Computed values

According to r2SCAN, Ta5Ga13 in Cmmm has a volume of 16 Å³ per atom. At the r2SCAN level, CsCN5 in P21/c, #14 shows a volume of 16 Å³ per atom. As measured, it has a volume of 16.35 Å³/atom (293 K, diffraction).